DFT results

formula & symmetry & case & theory & remark & volume [Å³/atom] & measured \\
\hline
MoCrSn$_4$ & P6$_2$22, #180 & - & DFT-PBE & - & 20.6 & - \\
TaNi$_2$ & I4/mmm, #139 & at 10 GPa & WC & - & 12.4 & TaNi2 (I4/mmm) at ambient pressure: volume = 13.23 Å³/atom (diffraction) \\
Zr$_{10}$AlPb$_6$Sn & P$\bar{3}$1m, #162 & uniaxial [11$\bar{2}$0] strain of +2.25% & DFT-PBEsol & - & 22.3 & - \\
In$_4$Al$_2$P$_3$Sb$_3$ & P3m1, #156 & - & DFT-PBE & - & 29.4 & - \\
Nb$_3$VSe$_6$ & P6$_3$22, #182 & - & DFT-PBEsol & - & 19.3 & - \\
Fe$_2$PbSb$_3$O$_8$ & Ama2, #40 & - & PBE+U & - & 16.4 & - \\
10H-ZnS & P63mc & +0.5% biaxial strain in the (0001) plane & PET-MAD-S 1.6+D3(BJ) (machine-learned potential) & - & 19.4 & unstrained ZnS (10-layer polytype, P63mc): volume = 19.76 Å³/atom (diffraction) \\
Eu$_2$PtCu$_2$Si$_5$ & Ibam, #72 & - & PBE+U & - & 17.5 & - \\
ilmenite-type LiNbO3 & R-3 & - & PET-OMAD-S (machine-learned potential) & - & 11.0 & volume = 11.26 Å³/atom (diffraction) \\
ordered Cd$_{0.5}$Hg$_{0.5}$S$_{0.5}$Se$_{0.5}$ & R3m, #160 & at 4 GPa & DFT-r2SCAN & - & 25.8 & - \\
ZrO2 & P42/nmc & +3.6% biaxial strain in the (001) plane & rigid-ion Morse (force field) & doubtful & 11.7 & unstrained ZrO2 (P42/nmc): volume = 11.13 Å³/atom (diffraction) \\
ordered Si$_{0.5}$Ge$_{0.5}$ & I$\bar{4}$m2, #119 & - & MACE-MPA-0 (machine-learned potential) & - & 21.7 & - \\